DFT results

SCAN+rVV10 predicts that the (100) monoclinic ordered Hf0.5Ti0.5S2 surface in #4 (thickness t = 17.4 Å) has a calculated smallest direct gap of 0.714 eV.
TASK predicts that the (110) monoclinic NaPSe3 surface in #12 (thickness t = 12.0 Å) has a calculated smallest direct gap of 2.196 eV.
r2SCAN+SOC predicts that InGaN2 in Pmc21 has a calculated smallest direct gap of 0.867 eV. Experimentally, In0.5Ga0.5N (alloy, wurtzite, P63mc) has a band gap of 1.75 eV (film, 295 K, optical absorption).
r2SCAN+SOC gives rhombohedral ordered Zr0.5Ti0.5PtSi in #160 a calculated smallest direct gap of 1.600 eV.